First-principles data

Bi3Se4 (space group No. 166), under 1 GPa pressure
functional: r2SCAN+D3(BJ)
a-axis lattice constant: 4.309 Å
cell parameter along the c axis: 36.91 Å
mass density: 7.913 g cm⁻³
⟨dNN⟩: 2.895 Å
shortest Se–neighbor distance in the first coordination shell: 2.845 Å
first-shell Se bond distance (max.): 3.144 Å
measured: Bi3Se4 (R-3m) at ambient pressure: a = 4.22, c = 40.4 Å (diffraction)

L12 VPd3, under biaxial strain of +0.5% in the (001) plane
functional: r2SCAN-L
mean atomic volume: 15 Å³ per atom
measured: unstrained VPd3 (I4/mmm): volume 14.34 Å³/atom (diffraction)

Fe2Si (space group P-3m1), -1.6% uniaxial strain along [0001]
functional: DFT (LDA)
net magnetic moment μ: 0.6 μ_B/atom

BaIn2O4 (space group No. 11), under biaxial strain of -0.8% in the (100) plane
functional: hybrid DFT (HSE06)
theoretical direct band gap: 3.884 eV
measured: unstrained BaIn2O4 (monoclinic, P21/c): band gap 2.8 eV (powder, diffuse reflectance)

In2GaN3 (space group No. 71)
functional: DFT (LDA)
theoretical energy gap: 0.2 eV

TaTi2S2Se4 (space group Cm), -0.5% biaxial strain in the (001) plane
functional: DFT (LDA)
density of states within about 0.2 eV of the Fermi energy: 0.455 states/eV per atom

body-centered cubic columbium, under biaxial strain of +0.8% in the (110) plane
functional: hybrid DFT (HSE06)
density of states within about 0.2 eV of the Fermi energy: 1.253 states/eV per atom
mean Fermi velocity ⟨vF⟩: 6.666 10⁵ m/s
strain energy per atom: 0.093 meV per atom
mean in-plane stress σ∥ (positive = tensile): 0.426 GPa

CuAuInAlTe4 (space group No. 82)
functional: HISS
mean atomic volume: 30 Å³ per atom